crystal, space group, system, theory, remark, result, observed
NbTl3O4, Imm2, -, HSE06, -, theoretical smallest direct gap 3.82 eV; theoretical band gap in the presence of spin-orbit coupling 3.22 eV, -
Ru3UC, Pm-3m, "wavelength: 633, thickness: 10", "PBEsol, from the optical spectrum", -, "ωp,intra 3.78 eV", -
BNH2, Cmc21, -, HSE06, -, theoretical Eg 6.81 eV, -
YBrF, R-3m, -, optB86b-vdW, -, theoretical smallest direct gap 0.96 eV, -
Na3N (trisodium nitride), R-3m, -, "r2SCAN+rVV10, from the Fermi surface", -, average plasma frequency ωp 4.57 eV, -
Be2Li2O3, C2/m, -, r2SCAN, -, low-frequency dielectric constant 9.2, -
Pt3GeSi5, Imm2, -, PBE, -, net magnetization 0.00 μB per atom, -
RbScCl4, Cmcm, -, r2SCAN+rVV10, -, net magnetization 0.00 μB per atom, -
PdK2H3, Immm, -, r2SCAN, -, net magnetization 0.00 μB per atom, -
Al2TiGe, I4/mmm, -, "phonons alone in r2SCAN, at 300 K", -, r2SCAN electron mean free path at 300 K 6.2 nm, -
Th2C2N, C2/m, -, linear response in PBEsol, -, electron-phonon coupling strength 0.43, -
Cu3Rb3P2, R-3m, -, r2SCAN+rVV10, -, net magnetization 0.00 μB per atom, -
RbB2F7, P1, -, r2SCAN, -, heat of formation -3.15 eV atom⁻¹, -
BiYSe, P4/nmm, "wavelength: 633, thickness: 10", "PBE, for the best-conducting or the mean polarisation", -, energy ħω_pl of the lowest plasma resonance (highest-conductivity or mean polarisation) 15.65 eV, -
Sn2LiRbTe3, R3m, -, r2SCAN, -, optical dielectric constant 12.17, -
Cs2CdSn4, Imm2, -, r2SCAN+rVV10, -, mass density 4.33 g/cc; energy relative to the most stable decomposition products 60 meV per atom; energy of cohesion 2.62 eV atom⁻¹, -
Rh2BH, P63/mmc, -, r2SCAN, -, net magnetization 0.00 μB per atom, -
ZnLi4P2, R3m, -, r2SCAN, -, me* 0.40 m₀, -
Al2CuNi, Fm-3m, -, r2SCAN, -, root mean square Fermi velocity 10.45 10⁵ m/s, -
AgI2, C2/m, -, r2SCAN+rVV10, -, theoretical Kane energy EP of the lowest direct interband transition 0.04 eV, -
CaPd2Ge2, I4/mmm, "wavelength: 633, thickness: 10", PBEsol, -, lowest of the three principal plasma energies 5.22 eV; R at 633 nm 62 %; plasmonic FOM (−Re ε/Im ε) at 633 nm 0.71; L* colour parameter 76; a* 8; b* 13, -
B2O3 (diboron trioxide), P3121, -, r2SCAN, -, volume per atom 7.1 Å³ per atom, B2O3 (P31): volume = 9.05 Å³/atom (diffraction)
NiAg2O2, C2/m, -, r2SCAN, -, heat of formation -0.61 eV atom⁻¹, -
InSnCl3, R3c, -, r2SCAN+rVV10, -, mass density 3.82 g/cc; energy of cohesion 3.12 eV atom⁻¹, -
Hg5O2, P-1, -, rVV10, -, volume per atom 21.1 Å³ per atom, -
Tl2GeI4, P21212, -, r2SCAN, -, theoretical smallest direct gap 2.75 eV, -
CuLuTeSe, P21/m, -, r2SCAN, -, heat of formation -1.16 eV atom⁻¹, -
BeTc2, I4/mcm, -, r2SCAN, -, volume per atom 11.9 Å³ per atom, -
sulvanite copper niobium selenide, -, -, r2SCAN+rVV10, without LO-TO splitting, highest-frequency Γ mode without LO–TO splitting 317 cm^-1, -
ZnMgGe, P4/nmm, -, "r2SCAN, from the optical spectrum", -, "ωp,intra 4.21 eV", -
Ti2Se2S, Immm, -, PBEsol, -, mass density 5.19 g/cc; N(EF) 0.60 per eV per atom, -
YKO2, R-3m, -, HSE06, -, theoretical Eg 5.62 eV, -